Calculated properties

YInCO in P63mc, #186 was studied in r²SCAN, where its formation enthalpy equals -1.37 eV per atom.
Within GAM, CuAlTe2 in R3m is found to have a density of states N(E) averaged over approximately E_F ± 0.2 eV of 0.089 states/eV per atom.
Within SevenNet-l3i5 (machine-learned potential), LiHg2AlSe4 in I-4 is found to have a cell volume per atom of 27.0 Å3/atom.
CrAu5 in Cmmm, #65 (-3.6% [010] uniaxial strain, lateral dimensions fixed) was studied in r²SCAN, where its calculated band gap equals 0.00 eV.
V2GaS4 in I41/amd, #141 (uniaxial strain ε = -1% along [110]) was studied in PBEsol+DMFT, where its largest lasting magnetic moment of any d shell in the paramagnetic regime equals 2.346 μB and its maximum short-time (τ = 0) d-shell moment equals 2.663 μB.
Within r²SCAN, Pt5PbP in P4/mmm, #123 (biaxial ε_∥ = -2.4%, (110) plane) is found to have a lattice strain perpendicular to the (110) planes of 2.173 %.
Within TM, Ta2Pt2S6TeSe in Cm is found to have a density of states N(E) averaged over approximately E_F ± 0.4 eV of 0.408 states/eV per atom.
Within PBEsol+D3(BJ), antifluorite Mg2C (biaxial ε_∥ = -1.5%, (001) plane) is found to have a calculated smallest direct gap of 1.881 eV.
Within DFT-LDA, IrF2I2 in Cmmm, #65 is found to have a density of states N(E) averaged over approximately E_F ± 0.4 eV of 0.303 states/eV per atom.
C54 TiGe2 (biaxial ε_∥ = +0.5%, (010) plane) was studied in GGA-PBEsol, where its cell volume per atom equals 15.6 Å3/atom. When unstrained TiGe2 (Fddd) is measured, the volume is 15.97 Å³/atom (diffraction).
Within SCAN, Cs6TaNbPo8 in P-43m is found to have a cell volume per atom of 51.0 Å3/atom.
MnCo4Ni4 in I4/mmm, #139 was studied in r²SCAN, where its polycrystalline transverse sound velocity equals 3.207 km s⁻¹ and its θ_D from elastic constants equals 480.4 K.
Within SevenNet-0 (machine-learned potential), CaFeNiSi2 in F222, #22 is found to have a compression modulus of 104 GPa.
calcite-type InBO3 in R-3c (+2% uniaxial strain along [1-100], other dimensions held) was studied in GGA-PBEsol, where its directionally averaged hole effective mass (harmonic mean) equals 1.507 mₑ, its energy relative to the unstrained structure equals 3.550 meV/atom and its axial stress under uniaxial loading (tensile positive) equals 5.975 GPa.
Within GGA-PBE, Nd4Co3Ge8 in Pmm2 is found to have a cell volume per atom of 19.7 Å3/atom.
Within r²SCAN, HfAlGa2 in P4/mmm, #123 is found to have a cell volume per atom of 16.7 Å3/atom.
Pb2HgSnTe4 in R3m, #160 was studied in PET-OMAD-S (machine-learned potential), where its stiffness matrix element C44 equals 5.29 GPa, its VRH Poisson's ratio equals 0.447, its isotropic aggregate V_P equals 2.413 km s⁻¹, its polycrystalline transverse sound velocity equals 0.746 km s⁻¹ and its θ_D from elastic constants equals 80.44 K.
Within HSE, ZrPtO4 in I41md, #109 is found to have a calculated band gap of 2.77 eV.
Within GGA-PBEsol, Cs2ReF6 in P-3m1, #164 is found to have an absorption edge at α = 10 μm⁻¹ of 5.645 eV, a reflectivity R(λ = 589 nm) of 6.545 %, a refractive index n (λ = 589 nm) of 1.688, a k at 589 nm of 0.000, a refractive index n (λ = 193 nm) of 1.153 and a k at 193 nm of 0.256.
Within SevenNet-0 (machine-learned potential), PuGa in I4/mmm (remark: doubtful) is found to have a formation enthalpy of -0.18 eV per atom.
Within PET-OMat-S (machine-learned potential), ordered Mg0.5Hg0.25Zn0.25S in R3m, #160 (ordering with R3m symmetry, 10% of pairs unlike) is found to have a formation enthalpy of -0.93 eV per atom.
Within GGA-PBEsol, Ba4Bi2O in I4mm, #107 is found to have a calculated smallest direct gap of 0.484 eV.
Within vdW-DF, ScInTe2 in R-3m, #166 is found to have a formation enthalpy of -0.97 eV per atom.
Within r²SCAN, CrCo2Ge in P4/mmm (+0.8% biaxial strain in the (110) plane) is found to have a calculated band gap of 0.00 eV.
CaSn4Se5 in R-3m, #166 was studied in HSE, where its calculated smallest direct gap equals 0.248 eV.
RuPd2NiSi4 in Pm, #6 was studied in optB88-vdW (remark: doubtful: it includes the strain energy of another functional's geometry), where its formation enthalpy equals -0.43 eV per atom.
C7H3F2As in P21/m, #11 was studied in rVV10, where its compression modulus equals 10 GPa.
Within TM, Sn3Te4 in R-3m, #166 (biaxial ε_∥ = +0.75%, (0001) plane) is found to have a density of states N(E) averaged over approximately E_F ± 0.2 eV of 0.215 states/eV per atom.
Within GGA-PBEsol, CdAl4Sb4Se in R3m (-2.4% uniaxial strain along [11-20]) is found to have a directionally averaged hole effective mass (harmonic mean) of 0.183 mₑ, an energy relative to the unstrained structure of 3.919 meV/atom and an axial stress under uniaxial loading (tensile positive) of -1.786 GPa.
ordered VSi0.5Ge0.5 in Fm-3m, #225 (under an applied pressure of 12 GPa) was studied in optB88-vdW, where its calculated band gap equals 0.00 eV.
Within GGA-PBEsol, Sc2GeO4 in R-3m, #166 (under an applied pressure of 1.5 GPa) is found to have a directionally averaged hole effective mass (harmonic mean) of 2.169 mₑ.
Within PBE0, K4Li2AlGaP4 in I222 (at 2 GPa) is found to have a calculated band gap of 3.30 eV.